We ran HSE06+D3 on MoTe₂ (P6₃/mmc) and found that its calculated minimum direct band gap is 1.34 eV, its calculated electronic band gap Eg with SOC included is 0.86 eV, its ρ is 8.48 g/cm3 and its formation energy with respect to competing phases is -120 meV atom⁻¹. Experimentally, it has a smallest direct gap of 1.06 eV (spectroscopic ellipsometry), a band gap of 1.0 eV (single crystal, resistivity versus temperature) and a density of 7.7 g/cm³.

When Mg₂Hf₃O₈ (P4₃32) is calculated with DFT (r2SCAN), the average volume per atom is 13 Å3/atom.

When CaCoO₂ (R3̄m) is calculated with DFT (r2SCAN), the ρ is 4.79 g/cm3, the formation energy with respect to competing phases is 112 meV atom⁻¹ and the E_coh is 5.22 eV/atom.

We ran DFT (r2SCAN) on Li₃RaBa₂Y₂BiO₉ (C222₁) and found that its average volume per atom is 15 Å3/atom.

We ran r2SCAN+D4 on Li3SbTe3 (Pna21) and found that its formation energy per atom is -0.8 eV/atom.

We ran DFT (r2SCAN) on BaTiW₂₉Al₄Ge₂B₃₂ (Cmmm) and found that its magnetic moment per atom is 0.0 μB per atom.

When NaAl₂SnP₃ (R3m) is calculated with r2SCAN+rVV10, the ρ is 3.03 g/cm3, the formation energy with respect to competing phases is 20 meV atom⁻¹ and the E_coh is 3.81 eV/atom.

We ran r2SCAN+rVV10 on CsHg₂AuSi₂Te₆ (P1̄) and found that its ρ is 6.07 g/cm3 and its E_coh is 2.80 eV/atom.

When alabandite (MnS) is calculated with DFT (r2SCAN), the mean linear thermal expansion coefficient at 300 K within the full quasi-harmonic approximation (r2SCAN) is 15.7 ppm/K and the fraction of the positive contribution to thermal expansion canceled by modes with negative Grüneisen parameters at 300 K (r2SCAN) is 0.00 %.

When ordered Sn₀.₇₅Ge₀.₂₅WO₄ (R3) is calculated with r2SCANh, the calculated minimum direct band gap is 4.62 eV, the ρ is 5.93 g/cm3 and the formation energy with respect to competing phases is 52 meV atom⁻¹.

We ran DFT (r2SCAN) on Li₁₀Ni₉Ta₄O₂₄ (P1) and found that its ρ is 6.54 g/cm3, its formation energy with respect to competing phases is 31 meV atom⁻¹ and its E_coh is 5.47 eV/atom.

When a dilute Sc dopant in ScMo₂₆ (Im3̄m) is calculated with DFT (r2SCAN), the dissolution energy of the dopant is -0.14 eV, the dissolution energy per dopant atom at saturation is -0.14 eV, the change in supercell volume induced by a single dopant atom is 2.7 Å³ and the dopant–vacancy binding energy is 0.10 eV.